We ran DFT (r2SCAN) on a Ga-on-Zn substitution (GaZn) (site 5 of 5) in Cd1 S3 Se3 Zn5 (space group P3m1, no. 156) (20% Ga-doped) (remark: doubtful) and found that its a-axis lattice constant is 4.036 Å, its c-axis length is 19.45 Å and its average distance from the dopant site to its 4 nearest neighbors is 2.446 Å.

In experiments on undoped BN (hexagonal, P63/mmc), the band gap is 6.0 eV. We ran DFT (r2SCAN) on Zn substituting for B in w-BN (space group P63mc) (1 in 24) and found that its theoretical largest Eg near the Fermi energy is 5.648 eV and its theoretical highest occupied to lowest unoccupied eigenvalue gap is 0.000 eV.

When an isolated sheet of Pt1 S2 Se2 Sn1 (space group Pm, no. 6) (N = 3 layers) is calculated with DFT (LDA), the hole conductivity effective mass (directional harmonic mean) is 0.649 m₀.

We ran DFT (PBEsol) on Ba1 Hf1 O6 Sn1 Sr1 (space group I4̄, no. 82) and found that its CBM effective mass is 0.37 m₀.

When a S-on-Br substitution (SBr) in Br1 P1 Pt1 (space group P3m1, no. 156) (1 of 9 replaced) is calculated with rev-vdW-DF2, the N(E) within ~0.4 eV of EF is 0.247 states/eV per atom.

We ran PET-OMat-S (machine-learned potential) on the (001) surface of SnSi2O6 (space group C2/c) (5.1 Å film) and found that its E_surf is 1.47 J/m^2.

We ran SCAN on a neutral native Mg interstitial (Mgᵢ) in cubic Mg₂Sn (24-site supercell) and found that its N(E) within ~0.4 eV of EF is 0.176 states/eV per atom.

We ran DFT (LDA) on an Al-on-Ge substitution (AlGe) in ordered Sn₀.₅Ge₀.₅Se₂ (space group P3̄m1, no. 164) (1 of 4 replaced) (remark: doubtful) and found that its N(E) within ~0.4 eV of EF is 0.310 states/eV per atom.

We ran rev-vdW-DF2 on an isolated sheet of F2 P2 Pt1 Zr1 (space group Pm, no. 6) (1-layer slab) and found that its cleavage energy Ecl is 0.28 J/m^2.

When the (010) surface of SrCaZn4P4 (space group C2/m) (4.0 Å film) is calculated with PW91, the E_vac − E_VBM is 4.08 eV.

When an As-on-S substitution (AsS) in Hf1 S1 Te1 (space group P3m1, no. 156) (1 of 9 replaced) is calculated with PBE+D3(BJ), the energy of substitution is 1.88 eV.

We ran PW91 on Li1 P1 Se2 (space group Cc, no. 9) and found that its volume is 21.9 Å³/atom.

When Al1 As1 In1 Sb1 (space group R3m, no. 160) is calculated with WC, the N(E) within ~0.2 eV of EF is 0.470 states/eV per atom.

In the lab, bulk GaP (F-43m) shows a smallest direct gap of 2.76 eV (E0 transition). When the (110) surface of zinc-blende GaP (space group F-43m) (3.9 Å film) is calculated with HSE06@PBE, the theoretical minimum direct band gap is 2.821 eV.

When an isolated sheet of Hf1 S1 Se1 is calculated with hybrid DFT (HSE06) (remark: doubtful), the electron affinity is 4.81 eV.

Experimentally, Al (Fm-3m) has a volume of 16.60 Å³/atom (diffraction). When face-centered cubic Al is calculated with EAM (force field), the volume is 16.4 Å³/atom.

We ran PET-OMAD-S (machine-learned potential) on the (001) face of Al2 Ga1 (space group Immm, no. 71) (film thickness 17.4 Å) and found that its E_surf is 1.03 J/m^2.

When As1 In1 La1 Zn2 (space group P4/nmm, no. 129) is calculated with DFT (PBE), the N(E) within ~0.2 eV of EF is 0.397 states/eV per atom.

We ran DFT (PBEsol) on the (010) face of Bi2 Sb2 Se1 Te5 (space group Cm, no. 8) (film thickness 8.6 Å) and found that its E_vac − E_VBM is 4.67 eV.

When a Se-on-I substitution (SeI) in Ba2 I2 O1 (space group Ibam, no. 72) (12.5% Se-doped) is calculated with HSE06@PBE, the theoretical largest Eg near the Fermi energy is 2.249 eV, the theoretical highest occupied to lowest unoccupied eigenvalue gap is 1.631 eV, the M_tot per cell is 1 μB and the maximum local spin moment is 0.290 μB.

We ran DFT (PBE) on a neutral O vacancy (site 5 of 5) in Re3MoO12 (space group P4/mmm) (32-atom cell, from the pure elements) (remark: doubtful) and found that its E_f is 3.35 eV.

When a neutral O vacancy (VO) (next to 2 Hf and 1 Sn) in Hf1 O4 Sn1 (space group I4₁md, no. 109) (24-site supercell) is calculated with DFT (LDA), the theoretical largest Eg near the Fermi energy is 1.543 eV and the theoretical highest occupied to lowest unoccupied eigenvalue gap is 1.543 eV.

When Ag16 Cd2 Na9 (space group P6̄2m, no. 189) (well-separated dopants) is calculated with DFT (PBEsol) (remark: doubtful), the pair interaction energy (negative = attractive) is -0.029 eV.

In the lab, Ga0.25Al0.75N (alloy, P63mc) shows a band gap of 5.2 eV (film, doped, 295 K, photoluminescence). When a neutral Al vacancy (VAl) (site 2 of 3) in ordered Ga₀.₂₅Al₀.₇₅N (space group Pmn2₁, no. 31) (32-site supercell) is calculated with HSE06@PBE, the theoretical largest Eg near the Fermi energy is 2.773 eV, the theoretical highest occupied to lowest unoccupied eigenvalue gap is 1.402 eV, the M_tot per cell is 1 μB and the maximum local spin moment is 0.170 μB.